According to r2SCAN meta-GGA, L12 Fe3Ga (Pm-3m) has an average DOS within approximately ±0.4 eV of the Fermi level of 0.398 states/eV per atom, a spin polarization around the Fermi energy of -48.72 % and a maximum site-projected spin moment of 2.531 Bohr magnetons. Experimentally, Fe3Ga (Fm-3m) has an ordered moment of 1.7 μB (for Fe).
At the r2SCAN meta-GGA level, the V_Zn^{0} defect (site 3 of 4) in Ca3LaZn8 (P3) (36-atom cell, from the pure elements) shows a formation energy of 1.01 eV.
At the HSE06 hybrid DFT level, the (001) surface of Ti4NbCN4 (I4/mmm) (10.6 Å film) shows an average DOS within approximately ±0.2 eV of the Fermi level of 0.334 states/eV per atom.
According to HSE06 hybrid DFT, a (110)-oriented surface of Cs5HF4 (I4/m) (6.7 Å film) has an ionization potential of 3.80 eV.
According to vdW-DF3-opt2, a (100)-oriented surface of MgPt2Al (I4/mmm) (4.1 Å film) (remark: doubtful) has an average DOS within approximately ±0.2 eV of the Fermi level of 0.487 states/eV per atom.
According to GGA-PBEsol, the Sn_Al defect in Mn2AlB2 MAB phase (1 in 5) has an average DOS within approximately ±0.4 eV of the Fermi level of 0.615 states/eV per atom, a spin polarization around the Fermi energy of 14.19 %, a total spin moment per cell of 4.704 Bohr magnetons and a maximum site-projected spin moment of 0.506 Bohr magnetons.
At the r2SCAN meta-GGA level, a (100)-oriented surface of HfTaN (P4/nmm) (4.9 Å film) shows a mean NN distance of 2.107 Å, a film thickness measured between the outermost atomic centers of 3.306 Å and a shortest interatomic contact of 1.999 Å.
At the r2SCAN+D3(BJ) level, Ti6WO12 (R-3) (remark: doubtful: it includes the strain energy of another functional's geometry) shows an enthalpy of formation of -3.01 eV atom⁻¹.